According to HSE06@PBE, Hf2SrBaO6 (P4/mmm) (under biaxial strain of +1% in the (001) plane) has a calculated direct band gap of 5.598 eV. At the r²SCAN level, PbSe (F-43m) shows a cell volume per atom of 40.1 Å3/atom. In the lab, PbSe (Fm-3m) shows a volume of 28.67 Å³/atom (298 K, diffraction). According to PET-MAD-S 1.6 (machine-learned potential), W3Mo2N5 (P-6m2) (+1.6% uniaxial strain along [11-20]) has a strain energy of 2.804 meV/atom and a longitudinal stress in uniaxial tension (+) or compression (−) of 5.597 GPa. According to GGA-PBE, IrPt2NiSi4 (Pm) (+0.5% biaxial strain in the (010) plane) has a calculated E_g of 0.00 eV.